DFT results

When SrSnO3 (Pnma) is measured, the volume is 13.13 Å³/atom (diffraction). With r²SCAN, we obtain for SrSnO3 (Cmcm) a volume of 13 Å³ per atom.
With r2SCAN+U, we obtain for SrCoRuO5 (P21/c) a volume of 12 Å³ per atom.